Computed values

## ScAgSe2 in P-3m1, +0.75% biaxial strain in the (10-10) plane
HSE12 results
theoretical electronic band gap: 1.8 eV

## Mg₂Zn₃S₅ in Imm2, no. 44, uniaxial strain ∥ [010]: +1%, transverse dimensions constant
HSE06 results
theoretical electronic band gap: 3.6 eV

## C12H30I4N2 in C2/m, at 3 GPa
r2SCAN results
theoretical electronic band gap: 2.1 eV

## dihafnium silicide in Pnma, no. 62
HSE12 results
theoretical electronic band gap: 0.0 eV

## MgGa2Se4 in P-42m, on the lattice of MgIn2Se4
PBEsol results
theoretical electronic band gap: 0.8 eV
experiment: unstrained MgGa2Se4 (defect chalcopyrite-like, tetragonal, I-4): band gap 2.96 eV (powder, 300 K, UV-Vis-NIR diffuse reflectance)

## C₆H₄FNO in P2₁, no. 4
r2SCAN results
theoretical electronic band gap: 0.9 eV

## niobium monoselenide in P4/nmm, no. 129
HSE06 results
theoretical electronic band gap: 0.0 eV

## Y6In3O2 in I4/mmm, +2.4% biaxial strain in the (001) plane, other dimensions held
HSE06 results
theoretical electronic band gap: 0.0 eV

## Hf₂SnSe₆ in C2/m, no. 12, applied [010]–[100] shear of +3.6%
B3PW91 results
theoretical electronic band gap: 1.3 eV

## CSi₄ in I4₁/amd, no. 141
r2SCAN results
theoretical electronic band gap: 0.0 eV
experiment: Si0.8C0.2 (alloy, amorphous): band gap 2.0 eV (film, plasma-deposited from SiH4 and C2H4)

## Ta₅Nb₃Mn₄In₄ in I4mm, no. 107
rSCAN results
theoretical electronic band gap: 0.0 eV

## InGa5AsSb5 in P3m1
r2SCAN results
remark: doubtful
theoretical electronic band gap: 0.2 eV

## Li₂CdGeSe₂Te₂ in C2, no. 5
HSE12s results
theoretical electronic band gap: 2.0 eV

## Pt₃Cu₄Sn in C2/m, no. 12
optPBE-vdW results
theoretical electronic band gap: 0.0 eV

## YAg7O12 in Im-3
PBEsol results
theoretical electronic band gap: 0.0 eV

## Ga₅Al₃N₄Sb₄ in R3m, no. 160
optB88-vdW results
theoretical electronic band gap: 0.0 eV